MACE-MPA-0 (machine-learned potential) gives LaNiAl4Ge2 (space group R-3m) (remark: without LO-TO splitting) a highest zone-center phonon frequency of 289 cm-1. mBEEF predicts that spinel cadmium aluminum oxide has a volume of 10.5 Å³/atom. r²SCAN predicts that Cu2SiO4 (space group I-42d) (remark: doubtful; without LO-TO splitting) has a highest zone-center phonon frequency of 896 cm-1. SevenNet-0 (machine-learned potential) gives Zr3W2AlC2 (space group P3m1) a bulk modulus of 163 GPa. r²SCAN gives copper selenophosphate (space group P-43m) (-1% biaxial strain in the (001) plane) a lowest optical phonon at the zone centre (negative if imaginary) of 56.61 cm⁻¹. SCAN gives LiTiPdAl (space group F-43m) a hole mass (harmonic mean over directions) of 1.083 m_e. LDA predicts that ordered Sc0.2Ga0.2Al0.6N (space group Imm2) has a mean electron effective mass of 0.50 m_e. GGA-PBEsol gives Li2ThSnSe4 (space group P2/m) a mean electron effective mass of 0.68 m_e. PET-OMAD-S (machine-learned potential) gives ZrHf2CuN (space group P4/mmm) a shear modulus (Hill average) of 69.69 GPa, a Young's modulus (Hill average) of 182.6 GPa, an elastic constant C11 of 296.9 GPa, an elastic constant C12 of 100.7 GPa, an elastic constant C13 of 89.80 GPa and an elastic constant C33 of 288.8 GPa. HSE gives Au3NbSeS2Te (space group Cm) a mean distance from Se to its 4 nearest neighbours of 2.585 Å and a mean distance from S to its 4 nearest neighbours of 2.468 Å. DD-RSH-CAM gives TeO3 (space group Pnna) a theoretical smallest direct gap of 4.843 eV. vdW-DF predicts that Bi2SeSTe (space group Cm) has a volume of 33.4 Å³/atom. HSE gives AuGa (space group Pnma) (remark: doubtful: it relaxed to a cell whose proportions differ from the given one's by over 8%) a volume of 17.7 Å³/atom. In the lab, it shows a volume of 17.14 Å³/atom (diffraction). GGA-PBEsol gives Ag2LaZn3 (space group P6/mmm) a volume of 18.6 Å³/atom. PBEsol+DMFT gives Sc3RuAg2 (space group P4/mmm) a largest lasting moment of a d shell in the paramagnet of 0.019 μB, a largest instantaneous moment of a d shell of 1.434 μB and a mass enhancement of the quasiparticles of 1.011. GGA-PBEsol predicts that HfTiNbN3 (space group I4mm) (at 1.5 GPa) has a density of states within about 0.2 eV of the Fermi level of 0.379 states/eV per atom.